1. GeSi₃C₄ (space group R3m, No. 160): LDA calculated VBM–CBM gap 0.00 eV
2. WMo₂TaSe₈ (space group P6̄m2, No. 187): PBE+D3(BJ) calculated density 8.171 g/cm³, average nearest-neighbor distance 2.545 Å, a-axis lattice constant 3.315 Å, c 25.37 Å, mean bond length between the Ta site and its 6 nearest neighbours 2.574 Å
3. 2H-ZnS, -1% biaxial strain in the (0001) plane: PBE E_strain 2.022 meV atom⁻¹, direction-averaged in-plane stress σ_ip (positive for tension) -1.479 GPa
4. In₃ClBr₂ (space group P6̄m2, No. 187): PBEsol frequency of the lowest Γ-point optical mode (negative values denote imaginary frequencies) 23.10 cm⁻¹
5. Ga₂TeSe, atomically thin sheet, +2% uniaxial strain in its plane, at right angles to a shortest lattice vector, other dimensions held: r2SCAN (remark: doubtful) electron affinity χ 4.21 eV
6. CuAu-I AlGaAs₂, +3% biaxial strain in the (110) plane, other dimensions held: SevenNet-0+D3(BJ) (machine-learned potential) E_strain 18.33 meV atom⁻¹, direction-averaged in-plane stress σ_ip (positive for tension) 3.987 GPa
7. Tl₃AsSe₃ (space group R3m, No. 160): revPBE frequency of the lowest Γ-point optical mode (negative values denote imaginary frequencies) 24.57 cm⁻¹
8. Na₄SSe (space group P4/mmm, No. 123), +1% biaxial strain in the (001) plane: r²SCAN+D3(BJ) conduction-band effective mass 0.29 m0
9. Na2NbNO6 (space group R32): MACE-MPA-0+D3(BJ) (machine-learned potential) (remark: without LO-TO splitting) ω_max(Γ) 1257 cm⁻¹
10. Hf₃ZrN₄ (space group Pm3̄m, No. 221): LDA bulk modulus B_0 302 GPa
11. cubic ZrO₂, at 5 GPa: mBJ hole eff. mass (directional harmonic avg.) 0.707 m0
12. VCrSe2 (space group C2/m): PET-OMat-S (machine-learned potential) (remark: doubtful) atomic volume 17.8 Å³/atom
13. L12 CuAu₃: PET-OMat-S (machine-learned potential) aggregate compressional wave velocity V_P 3.207 km s⁻¹, polycrystalline transverse sound velocity 1.194 km s⁻¹, θ_D from elastic constants 158.6 K
14. Ni₂Cu₃Al₂ (space group R3m, No. 160), -3% biaxial strain in the (0001) plane: PET-OMat-S (machine-learned potential) atomic volume 11.9 Å³/atom
15. CoNi₄Si₁₀ (space group Immm, No. 71): LDA density of states N(E) averaged over approximately E_F ± 0.4 eV 0.238 states/eV per atom
16. Cs3RbPt2Cl12 (space group P-4m2), +2.25% shear strain between [001] and [100]: HSE06 calculated VBM–CBM gap 3.42 eV
17. Ni₃Ag₃Sn₂ (space group P4mm, No. 99), at 10 GPa: r2SCAN atomic volume 14.6 Å³/atom
18. PtAu (space group Pm3̄m, No. 221): r2SCAN bulk modulus B_0 201 GPa
19. TiNbCoAl₃ (space group Amm2, No. 38): PBEsol calculated density 5.315 g/cm³, average nearest-neighbor distance 2.652 Å, a-axis lattice constant 3.933 Å, b lattice parameter 3.800 Å, c 11.74 Å, mean bond length between the Nb site and its 12 nearest neighbours 2.781 Å
20. Al3NPAs (space group P3m1), +2% biaxial strain in the (0001) plane, other dimensions held: PBEsol E_strain 8.735 meV atom⁻¹, direction-averaged in-plane stress σ_ip (positive for tension) 3.944 GPa
21. ScIn₂GaO₆ (space group R3, No. 146): PBE atomic volume 12.1 Å³/atom
22. AlB₂N₃ (space group Cm, No. 8): r2SCAN calculated VBM–CBM gap 3.34 eV
23. Co4N (space group Pm-3m): WC magnetic moment per atom 1.25 μB per atom
24. Ca3MnO4 (space group C2/m), +0.5% biaxial strain in the (010) plane: PBEsol distance from O to its farthest first-shell neighbor 2.408 Å, perpendicular strain ε_⊥ along the (010) normal -0.341 %
25. cubic WO₃, -2% uniaxial strain along [001]: PBEsol E_strain 12.22 meV atom⁻¹, σ (uniaxial, tension positive) -14.23 GPa
26. RbIF₂ (space group R3̄m, No. 166): PBEsol ΔH_f -1.88 eV per atom
27. Zn₄GeSiO₈ (space group I4̄, No. 82): PBEsol (remark: doubtful) hole eff. mass (directional harmonic avg.) 3.008 m0
28. KMnI3 (space group P63/mmc): HSE06 magnetic moment per atom 0.00 μB per atom
29. half-Heusler HfPtGe: PBEsol atomic volume 19.0 Å³/atom
30. Ag2CuSn (space group Pmn21), -1.2% biaxial strain in the (001) plane: PBEsol a-axis lattice constant 4.567 Å, b lattice parameter 4.926 Å, c 5.916 Å, calculated density 9.932 g/cm³, average nearest-neighbor distance 2.794 Å, shortest Cu–X distance (X in the first shell) 2.802 Å
31. defect chalcopyrite HgGa₂Se₄, +0.75% uniaxial strain along [001]: HSE06@PBE calculated VBM–CBM gap 1.79 eV [expt.: unstrained HgGa2Se4 (I-4): band gap = 1.95 eV]
32. AlBN₂ (space group Pmma, No. 51): PET-OMAD-S (machine-learned potential) (remark: doubtful: it includes the strain energy of another functional's geometry) ΔH_f -0.86 eV per atom